CuGaGe2P4 in I-42m by the study of doping limits (r2SCAN, against HSE06's band edges) → p-type Fermi level limit above Ev 0.18 eV, n-type doping limit below the conduction band minimum -0.12 eV
TlGa2(BO3)3 in P-3c1 by r2SCAN+rVV10 → D_calc 6.10 g/cm³, E_compound − E_competing phases 8 meV per atom, crystal binding energy relative to isolated atoms 5.68 eV per atom
IrPt4 in R-3m by r²SCAN → bulk elastic modulus 290 GPa
Ba2BiRhO5 in Cmcm by r2SCAN+rVV10 → D_calc 7.89 g/cm³, E_compound − E_competing phases 89 meV per atom, crystal binding energy relative to isolated atoms 4.98 eV per atom
Li11CuZr4Nb4Te8O48 in P1 by r2SCANh → V/N 11.0 Å^3/atom
LaThB4C2 in R-3m by r²SCAN → magnetic moment 0.00 μB/atom
NbReB2 in Amm2, (001) surface by r²SCAN → surface energy 2.67 J m-2
LiTlBaMgMoO4(PO4)2 in P-3 by r2SCAN+rVV10 → V/N 12.7 Å^3/atom
Ca5Sn2As6 in Pbam by r²SCAN → E_form -1.03 eV per atom
Zn3Se2S in Imm2 by r2SCAN+rVV10 → bulk elastic modulus 72 GPa
Ca2MgSnTe4 in R-3m by the study of doping limits (r2SCAN+rVV10, against HSE06's band edges) → p-type Fermi level limit above Ev -0.55 eV, n-type doping limit below the conduction band minimum 1.23 eV
In8Ga7SbP16 in R3m by r2SCANh → E_form -0.34 eV per atom
K2TlIn3O6 in C2/m by r²SCAN → magnetic moment 0.00 μB/atom
Li2CaSiO4 in I-42m by r²SCAN → E_form -2.91 eV per atom
Rb7Ce3GdMnS12 in C2 by r2SCAN+rVV10 → E_form -1.78 eV per atom
Y2Zr7N10 in P-1 by r²SCAN → V/N 13.1 Å^3/atom
YZrRe4(10-11) surface in P6_3mc by r²SCAN → surface energy 2.73 J m-2
gadolinium titanium tantalate (GdTiTaO6) in P2_1/c by r²SCAN → computed band gap 3.97 eV
Mg12Sb3AsN4 in P4/mmm by r2SCAN+rVV10 → magnetic moment 0.00 μB/atom
MgZnSi2P4 in I-4 by LAK → magnetic moment 0.00 μB/atom
Mg2Pt3O8 in R-3m by r²SCAN → D_calc 8.23 g/cm³, crystal binding energy relative to isolated atoms 4.54 eV per atom
Zr4As2O13 in C2, (31-1) surface by r²SCAN (remark: may be polar) → surface energy 0.92 J m-2
BiIrO4 in P2_1/c by r²SCAN → D_calc 10.20 g/cm³, E_compound − E_competing phases 28 meV per atom, crystal binding energy relative to isolated atoms 4.48 eV per atom, DOS at the Fermi level 0.44 per eV per atom
Y11W12SbO48 in Cm by r2SCAN+U → site magnetic moment (max.) 1.39 μ_B, magnetisation μ0M 0.00 T, energetic preference for ferromagnetism over the lowest-lying alternative ordering -1 meV per magnetic atom
In2Hf7N8 in R-3m by r²SCAN → magnetic moment 0.00 μB/atom
Bi2CuO4 in P4/ncc by r2SCAN+U → site magnetic moment (max.) 0.65 μ_B, magnetisation μ0M 0.00 T, energetic preference for ferromagnetism over the lowest-lying alternative ordering -8 meV per magnetic atom; vs observed: ordered moment = 0.85 μB (for Cu, by neutron diffraction)
Mg3Ni2 in P2_1/m by r²SCAN → V/N 16.1 Å^3/atom
KMg4P3 in Cmcm, (041) surface by r²SCAN → surface energy 0.64 J m-2
Sb7Te in C2/m, (40-1) surface by r2SCAN+rVV10 → WF 4.44 eV
Cs4Zn3F10 in Cmce by HSE06 → computed smallest direct gap 7.16 eV
alpha-arsenic triselenide by r2SCAN+D4 → bulk elastic modulus 15 GPa; vs observed: As2Se3 (amorphous): bulk modulus = 14.37 GPa (298 K, adiabatic)
CsLi3MgTe3 in Cmme, Sb_Te by r2SCAN+rVV10, against HSE06's band edges → depth of the donor charge transition level from the CBM 2.34 eV, acceptor transition level of the dopant relative to the valence-band maximum 0.87 eV, ionisation energy of the defect's deepest level with respect to the closer band edge 0.87 eV